With HSE06, we obtain for Ti3Fe2Zn (P4/mmm) a ΔH_f of 0.0 eV per atom.

With revTPSS, we obtain for SiGe (P3m1) a ΔH_f of 0.0 eV per atom.

Calculations on Mn2CoGa (F-43m) with RPA@PBEsol (remark: doubtful: it includes the strain energy of another functional's geometry) yield a ΔH_f of -0.2 eV per atom.

Calculations on WMoIrRu (Pmmm) with HISS yield a density of states within about 0.2 eV of the Fermi energy of 0.524 states/eV per atom and a mean Fermi speed of 7.875 10⁵ m/s.

With PBEsol, we obtain for TiAuZnSi (Pmmm) a bulk modulus of 145 GPa.

Calculations on In5GaP5As (P3m1) (-1% (11-20) biaxial strain) with PBEsol0 yield a calculated energy gap of 1.5 eV.

In the lab, unstrained SiO2 (P41212) shows a highest zone-centre phonon of 1196 cm⁻¹ (powder, infrared spectroscopy). Calculations on α-cristobalite SiO2 (P41212) (-0.5% biaxial strain in the (001) plane) with PBEsol (remark: without LO-TO splitting) yield an ω_max(Γ) of 1182 cm^-1.

With PET-MAD-S 1.6 (machine-learned potential), we obtain for Sc4BiAs2Te (Cmmm) a bulk modulus of 71 GPa.

Calculations on Y2PtNi (P4/mmm) with r²SCAN (remark: doubtful) yield a mean Fermi speed of 6.358 10⁵ m/s.

Calculations on CdAg5 (F-43m) with r²SCAN yield a volume of 19 Å³ per atom.

Calculations on Cs2SCl4IBr (I4mm) with r²SCAN (remark: without LO-TO splitting) yield an ω_max(Γ) of 317 cm^-1.

Calculations on CaRuAl2 (P4/mmm) with r²SCAN yield a volume of 18 Å³ per atom.

With HSE06, we obtain for Ba3TiSe5 (I4/mcm) (on the lattice of Ba3SiSe5) a calculated energy gap of 1.8 eV.

Calculations on KBeP (P-6m2) with r²SCAN yield a calculated energy gap of 1.4 eV.

Calculations on Hf2Zr3Rh (R-3m) with PBEsol yield a density of states within about 0.2 eV of the Fermi energy of 1.110 states/eV per atom, a shear modulus (VRH average) of 49.15 GPa, a Young's modulus (Voigt–Reuss–Hill average) of 130.0 GPa, a C11 of 171.1 GPa, a C12 of 78.95 GPa and a C13 of 97.84 GPa.

As measured, Mo0.5Ru0.5 (alloy) has a band gap of 0 eV (a metal, no gap). With HSE06, we obtain for MoRu (P-6m2) a calculated energy gap of 0.0 eV.